Benchmark for C10H16O10Zn (P-1)

Volume: calculated: r²SCAN+rVV10 8.41 Å³/atom | lab: 9.01 Å³/atom (293 K, diffraction)